DFT results

| compound | symmetry | case | theory | electron-phonon coupling constant λ | electrons' mean free path at 300 K [nm] | experiment |
|---|---|---|---|---|---|---|
| cubic NbC | - | (110) in-plane biaxial strain of +1% | DFT-PBEsol | 0.850 | 3.780 | unstrained NbC (rock salt, Fm-3m): electron–phonon coupling constant 0.6 (powder, by McMillan's formula, specific heat and Tc with McMillan formula) |
| Zr6AuGa | Pm-3 | - | DFT-r2SCAN | 0.560 | 4.153 | - |
| AgAl4 | C2/m, no. 12 | - | DFT-PBEsol | 0.450 | 13.38 | - |
| Ti2Nb2CN3 | Amm2, no. 38 | - | DFT-r2SCAN | 1.007 | 1.948 | - |
| Y2PdGa | Amm2, no. 38 | - | DFT-r2SCAN | 0.659 | 2.523 | - |
| WNb | Fd-3m, no. 227 | - | DFT-r2SCAN | 0.367 | 12.39 | - |
| TaRu3 | Pm-3m, no. 221 | - | DFT-PBEsol | 0.704 | 5.242 | - |
| WTiSi | Pmmn | on the lattice of WMoSi | DFT-PBEsol | 0.561 | 3.369 | - |